| Formula | Symmetry | Case | Method | Remark | Result | measured |
|---|---|---|---|---|---|---|
| orthorhombic Ga₃Pt₄Ba₂Sb | No. 21 | Pd_Pt center (site 1 of 3), 1 in 12 | DFT-r2SCAN | - | energy of substitution 0.2 eV | - |
| orthorhombic MgGeN₂ | - | Sc_Ge center, 1 in 8 | DFT-PBEsol | - | net magnetic moment of the simulation cell (spin only) 0.925 μ_B; highest spin moment of any atom 0.128 μ_B | - |
| monoclinic PdSe₂ | No. 14 | Te_Se center, 3.12% Te | DD-RSH-CAM | - | calculated width of the largest electronic gap close to EF 1.104 eV; calculated HOMO-LUMO gap 1.104 eV | PdSe2 (orthorhombic, Pbca): band gap 0.4 eV (polycrystal, thermal gap, p-type) |
| trigonal Zn₂MgSe₂Te | No. 156 | As_Se center (site 4 of 4), 1 in 12 | DFT-r2SCAN | - | unit-cell edge length a 4.154 Å; c-axis lattice parameter 20.74 Å; average of the 4 shortest interatomic distances from the doping site 2.454 Å; relative change in mean atomic volume -0.385 % | - |
| VW4Si10 | Fmmm | (001) surface, 11.3 Å film | DFT-HSE06 | doubtful: it includes the strain energy of another functional's geometry | surface energy γ 2.7 J m-2 | - |
| rhombohedral HgZn₃Mg₄F₈ | No. 166 | - | DFT-PBEsol | - | volume 17 Å^3/atom | - |
| (101)-oriented tetragonal Zr₄Mg₃ surface | No. 139 | 9.1 Å film | HSEsol | - | calculated E_gap 0.0 eV | - |
| tetragonal AlZn₄La₅ | No. 123 | - | DFT-PBEsol | - | B0 52 GPa | - |
| (010)-oriented monoclinic Zn₄CdSe₂Te₃ surface | No. 8 | 4.2 Å film | DFT-r2SCAN | - | surface energy γ 0.3 J m-2 | - |
| V4MoIr5 | P4/mmm | - | PET-MAD-S 1.6 (machine-learned potential) | - | volume 14 Å^3/atom | - |
| TiTaAl | P63/mmc | - | DFT-PBEsol | - | minimum optical phonon frequency ω_min at the Γ point (imaginary modes negative) 117.8 1/cm | - |
| HgI₂ | - | neutral V_Hg center in a sheet, 24-atom cell | DFT (LDA) | doubtful | CBM depth below vacuum 4.9 eV | - |
| Sr5Pd2Ag | Fmmm | neutral Ag vacancy, 32-atom cell | DFT-r2SCAN | - | mean outward relaxation of the nearest neighbours around the defect 0.058 Å; largest displacement magnitude among host-lattice atoms 0.081 Å | - |
| orthorhombic Mg₄N₂HF | No. 74 | - | DFT-PBEsol | - | calculated E_gap 1.3 eV | - |
| Hf3Zr5N8 | P-1 | neutral Zr vacancy (site 2 of 3), 32-atom cell | r2SCAN+SOC | - | density of states N(E) averaged over approximately EF ± 0.4 eV 0.272 states/eV per atom | - |
| (100)-oriented orthorhombic MoTi surface | No. 59 | 6.6 Å film | DFT-PBEsol | - | vacuum work function 4.6 eV | - |
| α-AlAgO₂ | - | Hg_Al center, 1 in 7 | DFT-HSE06 | - | calculated width of the largest electronic gap close to EF 2.021 eV; calculated HOMO-LUMO gap 0.000 eV; net magnetic moment of the simulation cell (spin only) 1 μ_B; highest spin moment of any atom 0.127 μ_B | undoped AlAgO2 (3-layer polytype, R-3m): band gap 3.2 eV (powder, diffuse reflectance) |
| monoclinic Zr₂Hf₃C₂N₃ | No. 12 | Ti_Zr center, 1 in 6 | DFT-r2SCAN | - | unit-cell edge length a 5.617 Å; lattice parameter b 3.241 Å; c-axis lattice parameter 13.32 Å; average of the 6 shortest interatomic distances from the doping site 2.244 Å; relative change in mean atomic volume -1.243 % | - |
| Sc₂Te | - | slab model of the (100) surface, about 8 Å thick, with Hf for the outermost Sc | vdW-DF3-opt1 | - | density of states N(E) averaged over approximately EF ± 0.2 eV 1.394 states/eV per atom | - |
| orthorhombic Mo₃W₄Ta | No. 47 | Re_Mo center (site 1 of 2), 1 in 12 | DFT-PBEsol | - | energy of substitution 0.0 eV | - |
| Zn3Mo2O9 | P21/m | As substituting for Mo (site 2 of 2), 1 in 4 | sX-LDA | - | calculated width of the largest electronic gap close to EF 3.680 eV; calculated HOMO-LUMO gap 0.468 eV; net magnetic moment of the simulation cell (spin only) 1 μ_B; highest spin moment of any atom 0.395 μ_B | - |
| Ru4Ir5 | I4/mmm | - | PET-OMAD-S (machine-learned potential) | without LO-TO splitting | top zone-centre optical mode 240 1/cm | - |
| tetragonal IrUSi₃ | No. 107 | Pt_Ir center, 1 in 5 | OFR2 | - | density of states N(E) averaged over approximately EF ± 0.4 eV 0.783 states/eV per atom; spin polarization P close to the Fermi level 55.41 %; net magnetic moment of the simulation cell (spin only) 12.41 μ_B; highest spin moment of any atom 2.265 μ_B | - |
| 2H-CrS₂ | No. 194 | neutral V_Cr center, 24-atom cell | DD-RSH-CAM | doubtful: the moment doesn't fit the electron count, so bands are partly filled on this k-mesh | calculated HOMO-LUMO gap 0.000 eV; net magnetic moment of the simulation cell (spin only) 3.5 μ_B; highest spin moment of any atom 2.907 μ_B | - |
| hexagonal Rh₂Sc₃Mg₃ | No. 189 | - | DFT-r2SCAN | - | unit-cell edge length a 7.510 Å; c-axis lattice parameter 3.241 Å | - |
| Cr2Si2O7 | C2/m | - | DFT-r2SCAN | not the ground state | highest spin moment of any atom 2.598 μ_B | - |
| hexagonal Ni₂Ge | No. 189 | neutral V_Ni center (12-fold site), 27-atom cell, Ge-rich | optB88-vdW | doubtful: it includes the strain energy of another functional's geometry | formation energy E_f -0.1 eV | - |
| rhombohedral Ni₆Fe | No. 148 | - | DFT-r2SCAN | - | density of states N(E) averaged over approximately EF ± 0.2 eV 0.999 states/eV per atom; spin polarization P close to the Fermi level -70.47 %; highest spin moment of any atom 3.146 μ_B | - |
| tetragonal Al₄GaN₅ | No. 82 | - | DFT-r2SCAN | - | E_form -1.5 eV per atom | - |
| ZrTi2SnSe8 | - | sheet | DFT-r2SCAN | - | CBM depth below vacuum 5.8 eV | - |
| (001)-oriented tetragonal Pd₂Te surface | No. 139 | 8.2 Å film | vdW-DF3-opt2 | - | surface energy γ 1.4 J m-2 | - |
| cubic Al₂Mo₃C | No. 213 | Mn_Mo center, 1 in 12 | rev-vdW-DF2 | - | density of states N(E) averaged over approximately EF ± 0.4 eV 0.636 states/eV per atom; spin polarization P close to the Fermi level 1.26 %; net magnetic moment of the simulation cell (spin only) 2.511 μ_B; highest spin moment of any atom 2.188 μ_B | - |